Within GGA-PBEsol, ordered ZnS0.5Te0.5 (P-4m2) is found to have a theoretical smallest direct gap of 0.874 eV.

Within GGA-PBEsol, Ga2S3 (R-3c) is found to have a volume of 17.9 Å³/atom. Experimentally, Ga2S3 (Cc) has a volume of 21.34 Å³/atom (294 K, diffraction).

Pb (Im-3m) was studied in WC, where its theoretical band gap equals 0.00 eV. Measurements on Pb (phase not stated) find a band gap of 0 eV (a metal, no gap).

Within r²SCAN, hcp Mg (P6_3/mmc) (+1.5% biaxial strain in the (0001) plane) is found to have a phonon-limited resistivity at 300 K of 4.4 μΩ cm. Experimentally, unstrained Mg (P63/mmc) has a resistivity of 4.4 μΩ cm (293 K).

Within GGA-PBEsol, InPd (P-6m2) is found to have a resistivity times mean free path, ρλ (in the basal plane) of 9.980 10⁻¹⁶ Ω m² and a resistivity times mean free path, ρλ (along c) of 8.512 10⁻¹⁶ Ω m².

Within PET-MAD-S 1.6 (machine-learned potential), hcp Cd (P6_3/mmc) is found to have a volume of 22.3 Å³/atom. When it is measured, the volume is 21.59 Å³/atom (diffraction).

Within optB88-vdW, CuMgPdSn (F-43m) is found to have a lowest optical phonon at the zone centre (negative if imaginary) of 78.51 cm⁻¹.

AlGaInP3 (P3m1) was studied in GGA-PBE, where its mean electron effective mass equals 0.13 m_e.

Within HSE06@PBE, α-quartz SiO2 (P3121) (+3% biaxial strain in the (0001) plane) is found to have a theoretical smallest direct gap of 7.826 eV. Experiment gives unstrained SiO2 (P42/mnm) an optical gap of 8.75 eV (single crystal, 290 K, optical absorption threshold).

fcc Pt (+3% uniaxial strain along [110]) was studied in MACE-MPA-0 (machine-learned potential), where its energy relative to the unstrained cell equals 4.384 meV/atom and its uniaxial stress, positive in tension equals 2.541 GPa.

Within GGA-PBEsol, CsCl-type BrCs (Pm-3m) is found to have a bulk modulus of 16 GPa. In the lab, it shows a bulk modulus of 15.9 GPa (CsCl structure, 298 K, adiabatic).

ThCr2Si2-type Co2LaSi2 was studied in PET-OMAD-S (machine-learned potential), where its shear modulus (Hill average) equals 82.04 GPa, its Young's modulus (Hill average) equals 202.1 GPa, its elastic constant C11 equals 239.5 GPa, its elastic constant C12 equals 94.15 GPa, its elastic constant C13 equals 87.03 GPa and its elastic constant C33 equals 149.0 GPa.

TaNbC2 (P-3m1) was studied in GGA-PBEsol, where its theoretical band gap equals 0.00 eV.

CaCuO2 (P4/mmm) (+2% biaxial strain in the (100) plane) was studied in GGA-PBE, where its density of states within about 0.2 eV of the Fermi level equals 0.177 states/eV per atom, its mean Fermi velocity equals 6.675 10⁵ m/s, its energy relative to the unstrained cell equals 6.178 meV/atom and its mean in-plane stress, positive in tension equals 3.855 GPa.

Within DFT-LDA, AlN2Ti (P4/mmm) is found to have a volume of 8.7 Å³/atom.

ordered Ga0.5Al0.5As (R-3m) was studied in GGA-PBEsol, where its formation energy equals -0.13 eV/atom.

tetragonal rutile O2Sn (+0.75% biaxial strain in the (001) plane) was studied in GGA-PBE, where its volume equals 12.7 Å³/atom. Measurements on unstrained O2Sn (P42/mnm) find a volume of 11.91 Å³/atom (diffraction).

Within PET-OMat-S (machine-learned potential), rocksalt NZr (Fm-3m) (-1.5% biaxial strain in the (001) plane) (remark: without LO-TO splitting) is found to have a highest zone-center phonon frequency of 500 cm-1.

Mg3Sb2 (P-3m1) (-1.5% biaxial strain in the (0001) plane) was studied in GGA-PBE, where its energy relative to the unstrained cell equals 3.683 meV/atom and its mean in-plane stress, positive in tension equals -1.549 GPa.

GaAlN2 (P3m1) (+2% biaxial strain in the (11-20) plane) was studied in GW (G0W0@PBE), where its theoretical band gap equals 3.84 eV.

Within r²SCAN, GeSi3 (P-4m2) (-0.8% biaxial strain in the (001) plane) is found to have a lattice constant a of 3.853 Å, a lattice constant c of 5.517 Å, a density of 3.180 g/cm³, a mean distance to the nearest neighbour of 2.361 Å, a shortest distance from Si to its first shell of neighbours of 2.353 Å and a longest distance from Si to its first shell of neighbours of 2.386 Å.

Within EAM (force field), Cu2TaTi (P-6m2) (remark: without LO-TO splitting) is found to have a highest zone-center phonon frequency of 264 cm-1.

ordered Sc0.5Al0.5N (P4/nmm) was studied in GGA-PBEsol, where its lattice constant a equals 3.063 Å, its lattice constant c equals 8.419 Å, its density equals 4.203 g/cm³ and its mean distance to the nearest neighbour equals 2.015 Å.

CsCl-type PdCa (Pm-3m) was studied in GGA-PBEsol, where its elastic Debye temperature equals 230.5 K.

Within PET-MAD-S 1.6 (machine-learned potential), BInPSb (R3m) is found to have a formation energy of 0.01 eV/atom.

Within GFN1-xTB (tight binding), ordered Ga0.5Al0.5P (P-4m2) is found to have a volume of 21.9 Å³/atom.

Within revPBE, B1 BaS (-0.75% biaxial strain in the (111) plane) is found to have a mean electron effective mass of 0.45 m_e.

GaN3ScY (P3m1) was studied in GGA-PBE, where its hole mass (harmonic mean over directions) equals 0.653 m_e.

ClCs (Fm-3m) (on the lattice of RbCl) was studied in GW (G0W0@PBE), where its theoretical smallest direct gap equals 7.469 eV. As measured, unstrained ClCs (Pm-3m) has a band gap of 8.2 eV.

Within r²SCAN, Ag2B2CY (I4/mmm) is found to have an elastic constant C33 of 250.7 GPa, an elastic constant C44 of 34.01 GPa, a Drude plasma energy (mean over directions) of 4.920 eV, a Drude plasma energy (in the basal plane) of 4.963 eV, a Drude plasma energy (along c) of 4.834 eV and a resistivity times mean free path, ρλ (mean over directions) of 15.13 10⁻¹⁶ Ω m².

silver subfluoride (Ag2F) (P-3m1) was studied in GGA-PBEsol, where its formation energy equals -0.66 eV/atom. Measurements on it find a formation enthalpy of -212 kJ/mol.

Within GGA-PBEsol, AsB2Sb (R3m) is found to have a transverse speed of sound in a polycrystal of 4.192 km/s and an elastic Debye temperature of 548.3 K.